Computed values

[HSE06@PBE] ordered BaHf0.5Zr0.5O3 (P4/mmm), -1% uniaxial strain parallel to [110]: computed band gap = 5.12 eV
[GFN1-xTB (tight binding)] Se3Zr (P2_1/m), [100] axis strained by +1.5%, remaining dimensions unchanged: strain energy per atom = 1.402 meV per atom, uniaxial stress (tension positive) = 1.868 GPa
[B3LYP] ILi (Fm-3m), under an applied pressure of 2 GPa: computed band gap = 5.88 eV [lab value: ILi (NaCl structure, Fm-3m) at ambient pressure: band gap = 6.1 eV]
[GGA-PBEsol] ordered Ga0.75Al0.25As0.75Sb0.25 (Pmm2): volume per atom = 24.2 Å³/atom
[SevenNet-l3i5 (machine-learned potential)] CoGe2MnRu2 (P3m1) (remark: without LO-TO splitting): ω_max(Γ) = 247 cm⁻¹
[GGA-PBE] Rb2PtC2 (P-3m1), on the lattice of K2PtC2 (remark: without LO-TO splitting): ω_max(Γ) = 1809 cm⁻¹ [lab value: unstrained Rb2PtC2 (P-3m1): highest zone-centre phonon = 1833 cm⁻¹ (powder, Raman)]
[optB88-vdW] AlBiS3 (R3c), under an applied pressure of 0.5 GPa: computed smallest valence-to-conduction band gap at the same k-point = 1.719 eV
[GGA-PBE] MoNb (Pm-3m): DOS near EF (about ±0.2 eV) = 0.607 states/eV per atom, Fermi-surface average of vF = 8.141 10⁵ m/s
[GGA-PBEsol] InAlAs2 (F-43m): E_f = -0.29 eV per atom
[GGA-PBEsol] Ba4HfZrTi2O12 (I4/mmm), +0.5% biaxial strain in the (001) plane: volume per atom = 13.7 Å³/atom
[GGA-PBE] TiPtSi2 (P4/mmm), on the lattice of TiNiSi2: DOS near EF (about ±0.2 eV) = 0.549 states/eV per atom, Fermi-surface average of vF = 4.264 10⁵ m/s, C11 = 300.0 GPa, C12 = 306.0 GPa, C13 = 204.3 GPa, C33 = 359.1 GPa
[GGA-PBEsol] La2Si3Y2 (P-6m2): DOS near EF (about ±0.2 eV) = 0.983 states/eV per atom
[r²SCAN+rVV10] NbO5Ta (P2_1/m): computed smallest valence-to-conduction band gap at the same k-point = 3.354 eV
[PET-OMat-S (machine-learned potential)] C7Si6Sn (R3m), biaxial ε∥ = +2%, (0001) plane: strain energy per atom = 12.82 meV per atom, average in-plane stress (tensile positive) = 8.779 GPa
[GGA-PBEsol] K2Mg3Ga3 (R3m): DOS near EF (about ±0.2 eV) = 0.307 states/eV per atom
[MACE-MPA-0 (machine-learned potential)] Hf3ZrN4 (C2/m): volume per atom = 11.8 Å³/atom
[GGA-PBEsol] Ca4HfN4 (P-1), biaxial ε∥ = +1%, (100) plane: volume per atom = 16.7 Å³/atom
[r²SCAN+rVV10] PbS2Zn (P3m1): electron effective mass m* = 0.44 m0
[r²SCAN] Ag3GeLa3Si2 (P-6), biaxial ε∥ = +1%, (0001) plane (remark: doubtful): DOS near EF (about ±0.2 eV) = 0.105 states/eV per atom
[PBE+D3(BJ)] HfReS2Se2 (P-6m2): E_f = -0.69 eV per atom
[GGA-PBE] ordered TlGaS0.5Se1.5, ultrathin sheet: E_f = -0.35 eV per atom
[GW (G0W0@PBE)] ordered Hg0.5Zn0.5S (P3m1), biaxial ε∥ = +1%, (10-10) plane: computed smallest valence-to-conduction band gap at the same k-point = 0.993 eV
[PET-MAD-S 1.6+D3(BJ) (machine-learned potential)] 2H-CuGaO2 (P6_3/mmc): volume per atom = 10.8 Å³/atom [lab value: CuGaO2 (R-3m): volume = 11.32 Å³/atom (diffraction)]
[LDA] tetrataenite (FeNi), relaxed from Cmmm (remark: doubtful: it includes the strain energy of another functional's geometry): ΔE relative to P4/mmm = 0.37 meV per atom